PBE0 run on Na2O2 in P-62m finished: formation energy = -1.07 eV/atom [measured: formation enthalpy = -513.2 kJ/mol (hexagonal, 298 K)]
vdW-DF2 run on alpha-WB finished: formation energy = -0.16 eV/atom [measured: formation enthalpy = -71.1 kJ/mol (tetragonal, 298 K)]
GGA-PBEsol run on tremolite (Ca2Mg5Si8O22(OH)2) finished: formation energy = -2.82 eV/atom [measured: formation enthalpy = -12303 kJ/mol (tremolite, 298.15 K)]
LAK run on Fe2P-type Pt2Ge in P-62m finished: formation energy = -0.34 eV/atom
r2SCAN0 run on VMoO5 in P4/n finished: formation energy = -2.37 eV/atom
MS2 run on Na2Ti6O13 in C2/m finished: formation energy = -3.02 eV/atom [measured: formation enthalpy = -6320 kJ/mol (powder, 298.15 K, hydrofluoric acid solution calorimetry)]
r2SCAN+D4 run on Cs2Ba3(P2O7)2 in P212121 finished: formation energy = -2.88 eV/atom
SCAN run on Cs2HgSe2 in Pbam finished: formation energy = -1.04 eV/atom
SCAN run on D022 VPt3 finished: formation energy = -0.61 eV/atom [measured: formation enthalpy = -110 kJ/mol (direct synthesis calorimetry at 1473 K)]
vdW-DF3-opt2 run on OsO4 in C2/c finished: formation energy = -1.07 eV/atom [measured: formation enthalpy = -93.4 kcal/mol (yellow, c II, 298 K)]
vdW-DF2 run on BiCuOSe in P4/nmm finished: formation energy = -0.69 eV/atom
MACE-MPA-0 (a learned potential that was trained on PBE), at its own relaxed structure and not DFT's run on B20 PtAl in P213 finished: formation energy = -1.06 eV/atom [measured: formation enthalpy = -199.9 kJ/mol, or -1.036 eV/atom (quoted from the de Boer and Pretorius compilations)]
r²SCAN run on AuCu3-type UAl3 finished: formation energy = -0.30 eV/atom [measured: formation enthalpy = -108.4 kJ/mol (298 K, adiabatic calorimetry)]
PBE0 run on alpha-BeCl2 finished: formation energy = -1.56 eV/atom [measured: formation enthalpy = -490.8 kJ/mol (orthorhombic, 298 K)]
r2SCAN-L run on linnaeite (Co3S4) finished: formation energy = -0.55 eV/atom [measured: formation enthalpy = -359.2 kJ/mol (298 K)]
optB88-vdW run on Ca3Al2Si3O12 garnet finished: formation energy = -3.32 eV/atom [measured: formation enthalpy = -6646 kJ/mol (grossularite, 298 K)]
GGA-PBEsol run on SrHI3O9 in P21/c finished: formation energy = -0.96 eV/atom
r²SCAN run on WAl4 in Cm finished: formation energy = -0.15 eV/atom
r2SCAN+rVV10 run on orthorhombic perovskite ScAlO3 finished: formation energy = -3.64 eV/atom
optB86b-vdW run on Al2W3O12 in Pbcn finished: formation energy = -2.52 eV/atom
HSE run on Na6Si3OS8 in P21/c finished: formation energy = -1.30 eV/atom
GGA-PBEsol run on RbCuZrS3 in Cmcm finished: formation energy = -1.33 eV/atom
r²SCAN run on Bi7O5F11 in C2 finished: formation energy = -2.20 eV/atom
LAK run on ThO2 in Fm-3m finished: formation energy = -4.25 eV/atom [measured: formation enthalpy = -1226.4 kJ/mol (fluorite, 298 K, combustion calorimetry)]